First-principles data

LDA+U run on NaCoF4 in Cmmm, -1.5% biaxial strain in the (001) plane finished: largest atomic spin magnetic moment = 3.213 μB
r2SCAN run on KBiVO4 in R-3, no. 148 finished: largest atomic spin magnetic moment = 0.980 μB
PBE run on V6Ni16Si7 in Fm-3m finished: largest atomic spin magnetic moment = 0.880 μB
PBE+U run on Cs2Ni3HfF12 in R-3m finished: largest atomic spin magnetic moment = 1.840 μB
PW91+U run on Ti3VO8 in C2/m, no. 12 finished: largest atomic spin magnetic moment = 0.969 μB
r2SCAN run on Cr2Ti2O7 in C2/m, no. 12 finished: largest atomic spin magnetic moment = 2.610 μB
PBE run on YZrCo6 in R3m, no. 160 finished: largest atomic spin magnetic moment = 1.300 μB
HSE06 run on Mn3ZnTe4 in P-43m, no. 215 finished: largest atomic spin magnetic moment = 4.520 μB
r2SCAN run on monoclinic La2CoMnO6 finished: largest atomic spin magnetic moment = 3.050 μB
PBE+U run on AgPtFeF6 in P-31c, no. 163 finished: largest atomic spin magnetic moment = 4.310 μB
PBEsol+U run on ilmenite-type SnMnO3 in R-3, at 7.5 GPa finished: largest atomic spin magnetic moment = 4.573 μB
LDA run on TiFeO3 in R3c, no. 161, +1.5% biaxial strain in the (0001) plane finished: largest atomic spin magnetic moment = 3.755 μB [experiment: unstrained TiFeO3 (R-3): ordered moment = 4 μB (for Fe, approximate, neutron diffraction)]
PBEsol run on NbMo2CrN4 in P2/m, no. 10, +0.75% uniaxial strain along [100] (remark: doubtful) finished: largest atomic spin magnetic moment = 0.387 μB
PBE+U run on GdRuSn in Pnma, no. 62 finished: largest atomic spin magnetic moment = 6.940 μB
r2SCAN run on Cs2MnW3O12 in R-3m, no. 166 finished: largest atomic spin magnetic moment = 2.790 μB
HSE06 run on Gd2OSe2 in Pnma, no. 62 finished: largest atomic spin magnetic moment = 6.859 μB
PBE run on NbW3CrN5 in P3m1, no. 156 (remark: doubtful) finished: largest atomic spin magnetic moment = 0.767 μB
PBE run on CsCrP2Te7 in C2, no. 5, +1% uniaxial strain along [100] finished: largest atomic spin magnetic moment = 2.853 μB, strain energy = 0.348 meV per atom, axial stress under uniaxial loading (tensile positive) = 0.283 GPa
PBE run on GdErV2O8 in I-4m2, no. 119, +1.2% shear strain between [110] and [001] finished: largest atomic spin magnetic moment = 6.822 μB, τ = 0.466 GPa
PBE run on Li2CuW2O8 in P-1, no. 2, +3% uniaxial strain along [100], other dimensions held finished: largest atomic spin magnetic moment = 0.599 μB, strain energy = 4.962 meV per atom, axial stress under uniaxial loading (tensile positive) = 4.969 GPa [experiment: unstrained Li2CuW2O8 (P-1): ordered moment = 0.65 μB (for Cu, 1.5 K, neutron powder diffraction)]
HSE06 run on LiFePO4 in Pnma (remark: not the ground state) finished: largest atomic spin magnetic moment = 3.711 μB [experiment: ordered moment = 3.93 μB (olivine, single crystal, for Fe, 10 K, single-crystal neutron diffraction)]
PBEsol run on La3TiAl2O9 in P4/mmm, no. 123 (remark: doubtful) finished: largest atomic spin magnetic moment = 0.422 μB
PBEsol run on spinel MnRh2O4 finished: largest atomic spin magnetic moment = 4.191 μB
PBE+U run on Cs2RbCr2F9 in P6_3/mmc, no. 194 finished: largest atomic spin magnetic moment = 2.890 μB
PBE run on Cr2F5 in C2/c, no. 15, spins alternating (110) planes finished: largest atomic spin magnetic moment = 3.405 μB, E − E(FM start) = -12.48 meV per Cr atom [experiment: Cr2F5 (C2/c): ordered moment = 3.59 μB (for Cr, the larger of two sites', assigned to Cr²⁺, at 2 K, by neutron diffraction, on a powder)]
r2SCAN run on SrVCr2O7 in Pmmn, no. 59 finished: largest atomic spin magnetic moment = 2.070 μB
PBEsol run on KFeHf2O6 in Amm2 (remark: not the ground state) finished: largest atomic spin magnetic moment = 3.509 μB
SCAN run on β-Mn2V2O7, +1.2% uniaxial strain along [010] finished: largest atomic spin magnetic moment = 4.349 μB [experiment: unstrained Mn2V2O7 (alpha, triclinic, P-1): ordered moment = 5.19 μB (single crystal, for Mn, 4 K, single-crystal neutron diffraction refinement)]
PBEsol run on ScRuFe2O6 in R3, no. 146, +1.5% shear strain between [0001] and [11-20] finished: largest atomic spin magnetic moment = 3.507 μB, strain energy = 0.264 meV per atom, τ = 0.629 GPa
HSE06 run on ScLaBiFeO6 in R3, no. 146 finished: largest atomic spin magnetic moment = 4.185 μB
r²SCAN0 run on LiMnPO4 in P-42c, no. 112 finished: largest atomic spin magnetic moment = 4.582 μB [experiment: LiMnPO4 (olivine, Pnma): ordered moment = 4.29 μB (for Mn)]
PBE0 run on VBrCl in Cm, no. 8, at 2 GPa (remark: doubtful: differences from other cells or methods may come from unequal k-meshes, smearings or other settings) finished: largest atomic spin magnetic moment = 2.433 μB